crystal	symmetry	system	functional	remark	result	experimental value
rock-salt NaBr	-	-	r2SCAN+D3(BJ)	-	direction-averaged hole mass mh (harmonic mean) 1.021 m_e	-
AgInPCl	P3m1	+4.5% equibiaxial strain in (10-10)	revPBE	-	lowest optical-branch frequency at the BZ center (negative for an imaginary mode) 26.78 cm⁻¹	-
Al₄Ga₃As₇	R3m	-	GGA-PBE	-	direction-averaged hole mass mh (harmonic mean) 0.150 m_e	-
HfZr₂TiO₈	Cmmm	-1% equibiaxial strain in (001)	PET-MAD-S 1.6 (machine-learned potential)	-	strain energy 2.757 meV/atom; half-trace of the in-plane stress tensor (compression negative) -3.684 GPa	-
BiAlPAs	P3m1	-	r²SCAN	-	ΔEf -0.17 eV per atom	-
Mn₅NiO₈	R-3m	-	GGA-PBEsol	not the ground state; doubtful: the cells may be in different spin or electronic states, so their differences needn't come from the stated change	N(E) within ~0.4 eV of EF 0.471 states/eV per atom; spin polarisation in the vicinity of the Fermi level -65.03 %; max. atomic spin moment ms 4.271 Bohr magnetons	-
Li₃As	P6₃/mmc	-	revPBE+D3(BJ)	-	calculated band gap Eg 0.48 eV	-
SrCaAsBr	P4/mmm	-	DFT-LDA	-	ΔEf -1.67 eV per atom	-
InScO₃	R3c	-	PBE0	-	calculated minimum direct energy gap 4.895 eV	-
GeSc₄Te₇	P-3m1	-	rev-vdW-DF2	-	direction-averaged hole mass mh (harmonic mean) 0.368 m_e	-
Mg4SnSiO8	F-43m	-	rSCAN	-	atomic volume 10.4 Å³/atom	-
CsGeI3	R3m	-	GGA-PBE	-	calculated band gap Eg 0.41 eV	band gap 1.6 eV
CoSe	P6₃/mmc	pressurized to 1.5 GPa	GGA-PBEsol	-	atomic volume 13.8 Å³/atom	CoSe (P63/mmc) at ambient pressure: volume 15.12 Å³/atom (diffraction)
Mn₂HfTiO₆	R3	+1% equibiaxial strain in (0001)	GGA-PBEsol	-	magnetization M 0.00 Bohr magnetons per atom	-
In2Ni3Sn2	C2/m	-	PET-OMat-S (machine-learned potential)	doubtful: it relaxed to a cell whose proportions differ from the given one's by over 8%	ΔEf 0.03 eV per atom	-
Cd3SeTe2	Cm	+1% uniaxial strain along [001], other dimensions held	GGA-PBE	-	electron band mass 0.06 m_e	-
Cd₂SeTe	P3m1	-	GGA-PBEsol	without LO-TO splitting	highest Γ-point phonon frequency 183 cm⁻¹	-
WGeO4	P2/c	-	GGA-PBE	-	calculated band gap Eg 2.12 eV	-
ZnFeNiO₄	Imma	-	CHGNet 0.3.0 (machine-learned potential)	-	VRH shear modulus G 35.23 GPa; Young's modulus (Voigt–Reuss–Hill average) 94.29 GPa; Hill-averaged Poisson ratio 0.338; aggregate compressional wave velocity VP 5.161 km s⁻¹; S-wave velocity of the polycrystalline material 2.551 km s⁻¹; θD from elastic constants 387.1 K	-
CaHfPd₄P₄	C2/m	-	r²SCAN	-	a-axis length 11.00 Å; lattice parameter b 3.974 Å; c-axis lattice parameter 8.247 Å; ρ_calc 7.602 g/cc; mean nearest-neighbor separation 2.392 Å; angle β between the conventional lattice vectors a and c 111.5 °	-
NaLiIn₂Te₂	P-3m1	-	PET-OMat-S (machine-learned potential)	-	atomic volume 29.7 Å³/atom	-
Fe₃NiN	Pm-3m	-	GGA-PBEsol	-	single-crystal elastic constant C44 61.18 GPa; max. atomic spin moment ms 2.247 Bohr magnetons; Hill-averaged Poisson ratio 0.293; aggregate compressional wave velocity VP 5.720 km s⁻¹; S-wave velocity of the polycrystalline material 3.095 km s⁻¹; θD from elastic constants 473.2 K	-
BiSbSe2Te	-	sheet	PBE+D3	-	calculated band gap Eg 0.88 eV	-
GaBO₂S	Ima2	+1.2% [010]/[001] shear strain	GGA-PBEsol	doubtful	direction-averaged hole mass mh (harmonic mean) 3.051 m_e	-
HfSn₃S₈	Pmmm	-	SevenNet-l3i5 (machine-learned potential)	-	lowest optical-branch frequency at the BZ center (negative for an imaginary mode) -72.40 cm⁻¹	-
Nb₃CrC₂	Cm	-	PET-OMat-S (machine-learned potential)	-	VRH shear modulus G 88.06 GPa; Young's modulus (Voigt–Reuss–Hill average) 231.5 GPa; Hill-averaged Poisson ratio 0.315; aggregate compressional wave velocity VP 6.631 km s⁻¹; S-wave velocity of the polycrystalline material 3.449 km s⁻¹; θD from elastic constants 485.5 K	-
Ni₃Ga₂Sn₂	Cm	+1% uniaxial strain parallel to [100]	r2SCAN+rVV10	-	N(E) within ~0.2 eV of EF 0.453 states/eV per atom	-
CoRhS₂Br₂	-	two-dimensional structure	DFT-LDA	-	N(E) within ~0.2 eV of EF 0.246 states/eV per atom	-
shcherbinaite (V₂O₅)	-	-	DFT-LDA	doubtful: it relaxed to a cell whose proportions differ from the given one's by over 8%	atomic volume 11.6 Å³/atom	volume 12.65 Å³/atom (diffraction)
InGa₂AlSb₄	Pmm2	-2.25% equibiaxial strain in (100)	SevenNet-0 (machine-learned potential)	-	atomic volume 31.0 Å³/atom	-
ScNbO₄	P-4m2	-	revPBE	-	calculated minimum direct energy gap 2.159 eV	ScNbO4 (monoclinic wolframite-type, P2/c): band gap 4.8 eV (powder, UV-vis diffuse reflectance)
NbW	Cmmm	pressurized to 3 GPa	revPBE	-	N(E) within ~0.2 eV of EF 0.655 states/eV per atom	-